DFT results

We ran r2SCAN+rVV10 on sodium magnesium tin sulfide (Na2MgSnS4) (P2/m) and found that its formation energy is -1.2 eV per atom.
When Mg6 S1 Se5 (C2/m) is calculated with DFT (r2SCAN), the formation energy is -1.5 eV per atom.
When strontium zinc tin selenide (SrZnSnSe4) (Ama2) is calculated with DFT (r2SCAN), the formation energy is -1.1 eV per atom.
We ran DFT (r2SCAN) on half-Heusler TaRuSb and found that its formation energy is -0.5 eV per atom.
When A15 V3As is calculated with DFT (r2SCAN), the formation energy is -0.5 eV per atom.
We ran r2SCAN+rVV10 on orthorhombic SiAs2 (Pbam) and found that its formation energy is -0.1 eV per atom. In the lab, it shows a formation enthalpy of -11.1 kJ/mol, or -0.03835 eV/atom (298 K, direct synthesis drop calorimetry).
We ran HSE06+D3 on gallium aluminum phosphide (GaAl2P3) (Cc) and found that its formation energy is -0.6 eV per atom.
When barium manganese titanium oxide (Ba3Mn2TiO9) (R-3m) is calculated with r2SCAN+U, the formation energy is -2.8 eV per atom.